First-principles data

formula  symmetry  system  functional  remark  result  observed
demicheleite-(Cl) (bismuth thiochloride)  -  +4.5% uniaxial strain along [001], other dimensions held  PBE+D3(BJ)  -  calculated bandgap 1.9 eV  unstrained BiSCl (Pnma): band gap 1.89 eV (experimental value quoted from Springer Materials)
ordered Ge₀.₅Si₀.₅SbCl  Pmm2  -  r2SCAN+D3(BJ)  -  atomic volume 30 Å3/atom  -
3R-MoSe2  R3m  +2% biaxial strain in the (0001) plane  PBE+D3(BJ)  -  atomic volume 20 Å3/atom  -
aluminium  -  -  PBE  -  bulk modulus K 79 GPa  bulk modulus 75 GPa (293 K)
MnNi₆O₈  R3̄m  -0.5% biaxial strain in the (0001) plane  PBE  doubtful  magnetic moment per atom 0.2 μB per atom  -
Sn5C3  Cm  -  optB88-vdW  -  electronic DOS in a window of about ±0.2 eV centered on the Fermi energy 0.234 states/eV per atom  -
ordered WS₀.₅Se₁.₅  C2/m  +2% biaxial strain in the (100) plane  PBE+D3(BJ)  -  energy difference ΔE with respect to the unstrained lattice 11.06 meV/atom; direction-averaged in-plane stress σip (positive for tension) 4.626 GPa  -
nickel(II) chromate  Cmcm  -  PBE0  -  largest local spin magnetic moment μ_spin 1.607 μ_B  -
ReAsF  P6̄m2  at 1.5 GPa  LDA  -  calculated bandgap 0.0 eV  -
ordered Si₂.₅Ge₀.₅C₂  Cm  -  revTPSS  doubtful: it includes the strain energy of another functional's geometry  formation energy per atom -0.1 eV atom⁻¹  -
Bi2Sb4Se6Te3  -  sheet, -1.2% biaxial strain in its plane  PBE+D3(BJ)  -  calculated bandgap 0.9 eV  -
TiZr  Pmmn  -  PET-MAD-S 1.6 (machine-learned potential)  -  atomic volume 21 Å3/atom  -
TiPbSr₂O₆  P4mm  -  PBEsol  -  directionally averaged hole effective mass (harmonic mean) 1.478 m₀; energy per atom referenced to the P4/mmm structure -19.59 meV/atom  -
NiPdPt₂Ge₄  Pm  -  PBEsol  -  lattice parameter along the a axis 5.619 Å; lattice constant b 3.618 Å; cell length c 6.049 Å; crystallographic density Dx 11.42 g/cm3; mean NN distance 2.442 Å; angle β between the conventional lattice vectors a and c 90.16 °  -
Mo  Im-3m  at 6 GPa  PBE  -  electronic DOS in a window of about ±0.2 eV centered on the Fermi energy 0.627 states/eV per atom; mean Fermi speed 7.978 10⁵ m/s; Drude plasma energy ħω_p averaged over directions 8.774 eV; mean ρ0 × λ over crystal directions 5.898 10⁻¹⁶ Ω m²  Mo (Im-3m): product of resistivity and mean free path 7.7 10⁻¹⁶ Ω m² (film, 295 K, by Fuchs' model, Fuchs-Sondheimer fit of resistivity against thickness); Mo (Im-3m) at ambient pressure: plasma energy 7.46 eV (by Drude fit to optical constants)
GaScYN₃  Cm  on the lattice of YScInN3  PBE  -  calculated minimum vertical band gap 1.080 eV  -
InCoGd₄  F4̄3m  -  PBE+U  -  largest local spin magnetic moment μ_spin 7.040 μ_B  -
NbTaCN  P4/mmm  -  BLYP  -  electronic DOS in a window of about ±0.2 eV centered on the Fermi energy 0.443 states/eV per atom; mean Fermi speed 7.659 10⁵ m/s  -
MoSnS₄  -  atomically thin sheet, +2% biaxial strain in its plane  PBE  -  calculated bandgap 0.0 eV  -
Y₂SiWO₈  I4̄  +1% uniaxial strain along [001]  HSE06@PBE  -  calculated bandgap 4.7 eV  -
AlLaSc₂O₆  R3  -  PBEsol  doubtful: it includes the strain energy of another functional's geometry  formation energy per atom -3.4 eV atom⁻¹  -
NbVS₄  Pmma  -  r2SCAN  -  atomic volume 27 Å3/atom  -
Tl2Te5  I4/m  -  revPBE  doubtful: the gap is so narrow that the bands may be inverted  electron effective mass m* 0.26 m₀  -
zinc-blende InP  F-43m  +3% biaxial strain in the (001) plane  CHGNet 0.3.0 (machine-learned potential)  without LO-TO splitting  ω_max(Γ) 208 cm⁻¹  unstrained InP (zinc blende (B3), F-43m): highest zone-centre phonon 306.9 cm⁻¹ (confocal micro-Raman)